Simulation summary

cubic Cl2Sr
functional: MACE-MPA-0+D3(BJ) (machine-learned potential)
V/N: 28.1 Å3/atom
observed: volume 28.23 Å³/atom (diffraction)

S3SeTe2Zn6 [P31m, no. 157]
functional: PET-OMAD-S (machine-learned potential)
V/N: 22.5 Å3/atom

AgCu2Al [Imm2], -0.8% uniaxial strain along [001]
functional: PBEsol
DOS within ~0.4 eV of EF: 0.289 states/eV per atom
σ_uniaxial (tensile > 0): -0.685 GPa

BN [Fmm2, no. 42], pressure: 2 GPa
functional: LDA
remark: without LO-TO splitting
highest optical phonon frequency at Γ: 1404 cm-1
observed: BN (hexagonal, AA' stacking, P63/mmc) at ambient pressure: highest zone-centre phonon 1366 cm⁻¹ (Raman spectroscopy)

NiAs-type STi, +0.75% isotropic strain within the (0001) plane
functional: PET-OMAD-S (machine-learned potential)
lowest zone-center optical phonon frequency (negative if imaginary): 236.0 cm-1

MnSi2 [Fm-3m, no. 225]
functional: LDA
remark: doubtful
relative energy E_rel (reference: I4/mcm structure): 210.9 meV/atom

Mo2PtSe2Te4 [P3m1]
functional: rev-vdW-DF2
DOS within ~0.2 eV of EF: 0.456 states/eV per atom

C16 Zr2Ni [I4/mcm], +1.6% biaxial strain in the (001) plane
functional: PBE
V/N: 18.7 Å3/atom
observed: unstrained Zr2Ni (I4/mcm): volume 18.47 Å³/atom (diffraction)

LiGdSe2 [R-3m]
functional: PBEsol
a: 4.056 Å
lattice parameter c: 19.11 Å
volumetric mass density: 5.893 g cm⁻³
avg. NN distance rNN: 2.820 Å

MoO8TaV [Cm, no. 8], uniaxially strained by +2% along [001], zero transverse strain
functional: r2SCAN
CBM effective mass: 1.31 m₀

Al10MoNb [R-3, no. 148]
functional: r2SCAN
DOS within ~0.4 eV of EF: 0.203 states/eV per atom

ordered Hf0.25Zr0.75O2 [I-42m, no. 121], -1.2% isotropic strain within the (001) plane
functional: PBE
a: 5.048 Å
lattice parameter c: 10.60 Å
volumetric mass density: 7.132 g cm⁻³
avg. NN distance rNN: 2.057 Å
shortest Hf–X distance (X in the first shell): 2.047 Å
distance from hafnium to the furthest atom in its first coordination sphere: 2.047 Å